Computed values

Task: estimate the DFT (PBEsol) result for Pd5CoSi2Ge (Pm).
Answer: volume per atom 13.7 Å3/atom

Task: estimate the MACE-MPA-0 (machine-learned potential) result for Al2O3 (Pna21).
Answer: volume per atom 9.3 Å3/atom
Experiment gives it a volume of 9.03 Å³/atom (diffraction).